Within PBE, the (0001) surface of α-Al2O3 (R-3c) (8.8 Å film) is found to have an ionization potential (IP) of 6.52 eV.

a (010)-oriented SnGe2SeTe2 surface (Cm, monoclinic) (slab thickness = 6.3 Å) was studied in MACE-MPA-0 (machine-learned potential), where its specific surface energy equals 0.31 J m-2.

Within PBE0, C substituting for N (C_N) (site 2 of 6) in Y3Sc2AlN6 (P3m1, trigonal) (5.56% C doping) (remark: doubtful: the moment doesn't fit the electron count, so bands are partly filled on this k-mesh) is found to have a total spin moment per cell of 0.553 Bohr magnetons and a maximum atom-resolved spin moment of 0.199 Bohr magnetons.

WMoS2Se2 (Pm, monoclinic) was studied in r2SCAN+D3(BJ) (remark: doubtful), where its CBM effective mass equals 0.75 m0.

Within PBEsol, a (010)-oriented Zr3MoC4 surface (C2/m, monoclinic) (slab thickness = 4.9 Å) is found to have a specific surface energy of 3.25 J m-2.

Within PBEsol, TiO2(B) (C2/m) is found to have an atomic volume of 11.8 Å³ per atom. Experiment gives TiO2 (P42/mnm) a volume of 10.41 Å³/atom (diffraction).

a (11-20)-oriented CaPbS2 surface (R-3m, rhombohedral) (slab thickness = 6.1 Å) was studied in LDA (remark: doubtful: it includes the strain energy of another functional's geometry), where its specific surface energy equals 0.94 J m-2.

a (010)-oriented Ba2LaNbO6 surface (C2/m, monoclinic) (slab thickness = 12.3 Å) was studied in PET-MAD-S 1.6+D3(BJ) (machine-learned potential), where its specific surface energy equals 1.30 J m-2.

Within PBE, Cd3ZnSe2Te2 (Cm) is found to have a hole effective mass (harmonic mean over directions) of 0.129 m0, a shear modulus (VRH average) of 15.73 GPa, an aggregate Young's modulus Y (VRH) of 41.87 GPa, a Hill-averaged Poisson ratio of 0.331 and a polycrystalline longitudinal sound velocity of 3.385 km s⁻¹.

Within MACE-MPA-0 (machine-learned potential), the (100) surface of Sr2CoReO6 (I4/m) (11.2 Å film) (remark: not the ground state) is found to have a specific surface energy of 0.89 J m-2.

A neutral Al vacancy (V_Al) in AlGaN2 (P-4m2, tetragonal) (supercell size: 32 atoms, reference: pure elements) was studied in r2SCAN+D3(BJ)-ATM (remark: doubtful: the cell, or its vacuum, may be too small for this result), where its E_form equals 9.09 eV.

Within AM05, a (110)-oriented slab of LiPd2Sn (approximately 9 Å thick, with Zn on the outermost Sn sites) (remark: doubtful) is found to have a DOS within ~0.2 eV of EF of 0.450 states/eV per atom.